Calculated properties

MgO₃Zn₂ in I4̄m2, biaxial ε∥ = -1.5%, (110) plane by HSE06 → theoretical smallest direct gap 3.161 eV [lab value: MgO3Zn2 (alloy, P63mc): band gap = 3.99 eV (film, optical transmission)]
Xe (xenon) in P6₃/mmc, under 1.5 GPa pressure by HSE06+D3 → theoretical smallest direct gap 7.488 eV [lab value: Xe (Fm-3m) at ambient pressure: band gap = 9.28 eV (experimental value quoted from Haensel et al.)]
Hf2TiGeO8 in Cmmm, on the lattice of Hf2SnGeO8 by GGA-PBEsol → theoretical smallest direct gap 1.497 eV
GeO₄Ti in Cc, biaxial ε∥ = -1%, (100) plane by HSE12 → theoretical smallest direct gap 6.925 eV
GeSi₂ in P3̄m1, biaxial ε∥ = +3%, (0001) plane by evGW0@r²SCAN → theoretical smallest direct gap 1.221 eV
Al₂As₃Ga₂P in P3m1 by HSE06 → theoretical smallest direct gap 1.917 eV
CsH₂I in Pmmn by GW (G0W0@LDA) → theoretical smallest direct gap 6.612 eV
RbLiCd3O4 in Cm, -0.5% uniaxial strain along [010] by evGW0@r²SCAN → theoretical smallest direct gap 1.993 eV